[SevenNet-l3i5 (machine-learned potential)] O6Pb2SnZr in P4/mmm: lowest optical phonon at the zone centre (negative if imaginary) = -117.4 cm⁻¹
[optB88-vdW] ordered Sn1.5Ge0.5SiN4 in Pm, +0.75% uniaxial strain along [010] (remark: doubtful): hole mass (harmonic mean over directions) = 1.663 m_e
[GW (G0W0@PBE)] AlB3N3P in Imm2: calculated band gap = 2.14 eV
[MACE-MPA-0+D3(BJ) (machine-learned potential)] MgO3Zn2 in P3m1, -1.5% biaxial strain in the (10-10) plane: energy relative to the unstrained cell = 2.916 meV/atom, mean in-plane stress, positive in tension = -2.561 GPa
[GGA-PBE] BrMg2P in P3m1: shear modulus (Hill average) = 18.78 GPa, Young's modulus (Hill average) = 49.74 GPa, elastic constant C11 = 91.87 GPa, elastic constant C12 = 28.46 GPa, elastic constant C13 = 22.12 GPa
[SCAN] 2H-tungsten diselenide: calculated smallest direct gap = 1.565 eV; vs experiment: smallest direct gap = 1.62 eV (spectroscopic ellipsometry)
[rev-vdW-DF2] ordered W0.25Mo0.75O3 in Pm, +0.75% biaxial strain in the (001) plane: longest distance from W to its first shell of neighbours = 2.101 Å, strain normal to the (001) plane = -1.153 %
[PET-OMAD-S (machine-learned potential)] C5Ti3VW in R3m, +4.5% shear strain between [0001] and [1-100]: energy relative to the unstrained cell = 11.93 meV/atom, shear stress = 9.057 GPa